formula; symmetry; case; theory; remark; cell volume per atom [Å³ per atom]; experimental value
TiSnSi2O8; P3, No. 143; pressurized to 1.5 GPa; MACE-MPA-0 (machine-learned potential); -; 18.7; -
zirconium(IV) selenide (ZrSe2); P-3m1, No. 164; -; DFT (LDA); -; 23.7; -
TlAu7O4; C2/m, No. 12; -; SevenNet-l3i5 (machine-learned potential); -; 19.0; -
Ru2PtAg; P3m1; at 8 GPa; DFT (LDA); -; 13.9; -
Hf2ZrSnO8; P-4m2, No. 115; -; DFT-PBEsol; -; 11.1; -
Ru5CoSi2Ge; Amm2, No. 38; -; PET-OMat-S (machine-learned potential); -; 13.4; -
strontium cerium oxide (SrCeO3); P3m1, No. 156; -; MACE-MPA-0 (machine-learned potential); -; 15.7; -
PtPd2NiSi4; Pm, No. 6; pressurized to 3 GPa; PET-MAD-S 1.6 (machine-learned potential); -; 13.9; -
PbZn2PSb; P4mm; -; PW91; -; 25.9; -
bcc elemental bismuth; -; -; PET-MAD-S 1.6 (machine-learned potential); -; 31.0; Bi (R-3m): volume 35.38 Å³/atom (diffraction)
ordered CdSe0.5S0.5; Pmn21, No. 31; -; MACE-MPA-0 (machine-learned potential); -; 28.2; -
Ga4P3Sb; Amm2; +0.5% uniaxial strain along [100]; DFT-PBEsol; -; 22.5; -
Cs4TiSnCl12; P4/mmm, No. 123; -; CHGNet 0.3.0 (machine-learned potential); -; 33.8; -
ordered Ga0.75Al0.25N; P-43m, No. 215; +2% (110) biaxial strain; PET-OMat-S (machine-learned potential); -; 11.8; -
Nb2W3C2N3; Pm, No. 6; +1% (010) biaxial strain; PET-OMat-S (machine-learned potential); -; 10.9; -
ordered Si1.5Sn0.5C; P3m1, No. 156; pressurized to 2 GPa; rev-vdW-DF2; -; 14.7; -
Na2PbSnO4; P-6m2, No. 187; -; MACE-MPA-0 (machine-learned potential); -; 16.2; -
ordered Hf0.25Ti0.75O2; P-4m2, No. 115; -; CHGNet 0.3.0 (machine-learned potential); -; 12.3; -
BaCaTi2O6; P4mm, No. 99; -; rigid-ion Morse (force field); doubtful: it relaxed to a cell whose proportions differ from the given one's by over 8%; 12.1; -
AlB3N4; Pmm2, No. 25; pressurized to 3 GPa; GFN1-xTB (tight binding); -; 9.8; -
MgZn2O3; Cm, No. 8; -; DFT-PBE; -; 12.3; -
rubidium fluorosulfite (RbSO2F); P21/m, No. 11; -1% (001) biaxial strain; DFT-PBEsol; -; 18.8; unstrained RbSO2F (P21/m): volume 19.16 Å³/atom (diffraction)
LiZrNbAg; Pmm2, No. 25; -; DFT-PBE; -; 18.3; -
ordered Sc0.75In0.25N; P21/m, No. 11; -; DFT-PBEsol; -; 11.5; -
anatase TiO2; I41/amd; -; DFT-PBEsol; -; 11.3; volume 11.36 Å³/atom (diffraction)
3R-WS2; R3m; -; optB88-vdW; -; 18.4; volume 17.74 Å³/atom (diffraction)
SnSi7C4Ge4; P3m1, No. 156; -; rev-vdW-DF2; -; 15.6; -
cubic indium mononitride; -; -2% (001) biaxial strain; PET-OMat-S (machine-learned potential); -; 15.8; unstrained InN (P63mc): volume 15.39 Å³/atom (diffraction)
TaWS4; P-6m2; -; rev-vdW-DF2; -; 18.7; -
AgAuI2; P3m1; -; DFT-PBEsol; -; 32.9; -
Cs2NaLaCl6; P4/mmm; -; MACE-MPA-0 (machine-learned potential); -; 35.3; -
Rb2PtC2; P-3m1, No. 164; -; DFT-r2SCAN; -; 26.3; volume 26.08 Å³/atom (diffraction)